First-principles data

* CaMgAsN3 (P21): HSE06 theoretical band gap 4.1 eV
* La2Ge2Se (R-3m), P = 4 GPa: HSE06 theoretical band gap 0.0 eV
* Hg3In3AsP2Se3 (Cm): PET-OMat-S (machine-learned potential) shear modulus (Hill average) 20.90 GPa, Young's modulus (Hill average) 54.46 GPa, highest zone-centre vibration of the computed cell 303.4 cm⁻¹, energy of mixing from HgInAsSe and HgInPSe in the R3m structure 0.376 meV/atom, Poisson's ratio (Hill average) 0.303, longitudinal speed of sound in a polycrystal 3.425 km/s
* CuSn2 (Fm-3m): PBEsol electron-phonon coupling constant λ 0.463, electrons' mean free path at 300 K 11.93 nm
* MgGeSe2 (P-3m1): optB88-vdW lowest optical phonon at the zone centre (negative if imaginary) 40.88 cm⁻¹
* TaRhPb (F-43m), on the lattice of TaRhSn: MS-PBEl theoretical smallest direct gap 1.708 eV
* orthorhombic OsB2, +1% (001) biaxial strain: PBEsol phonon-limited resistivity at 300 K 29 μΩ cm; vs experiment: unstrained OsB2 (orthorhombic, Pmmn): resistivity 36 μΩ cm (ceramic, 300 K, four-probe ac resistivity)
* CrNi4 (I4/m): rVV10 density of states within about 0.4 eV of the Fermi level 1.379 states/eV per atom